At the WC level, BeZnSe2 (Cm) shows a computed bandgap energy of 2.24 eV.

At the HSE level, Sr$_{3}$NBi (Pm-3m) shows a computed bandgap energy of 0.89 eV. In the lab, it shows a band gap of 0.89 eV (powder, diffuse reflectance).

According to HSE, BaRu$_{2}$Sn (R-3m) has a computed bandgap energy of 0.00 eV.

At the HISS level, Cd$_{4}$HgSe$_{5}$ (I-4m2) shows a computed bandgap energy of 1.46 eV.

According to rSCAN, ZrBiSe (C2/m) has a computed bandgap energy of 0.00 eV.

At the HISS level, CeSnO$_{4}$ (P4/mmm) (under biaxial strain of -4.5% in the (001) plane, other dimensions fixed) shows a computed bandgap energy of 3.23 eV.

According to r²SCAN, Cd5ZnTeS3Se2 (Cm) has a computed bandgap energy of 0.66 eV.

At the GGA-PBEsol level, MgHg2MnTe4 (P-4m2) (remark: not the ground state) shows a computed bandgap energy of 0.00 eV.

At the HISS+SOC level, AgHg$_{2}$GaS$_{4}$ (I-42m) shows a computed bandgap energy of 1.72 eV.

According to evGW0@r2SCAN, CsBe$_{4}$As$_{3}$ (P4/mmm) has a computed bandgap energy of 1.29 eV.

According to SCAN0, SbAlO$_{3}$ (R3m) has a computed bandgap energy of 5.25 eV.

At the HSE level, Zr2BTe (P63/mmc) shows a computed bandgap energy of 0.00 eV.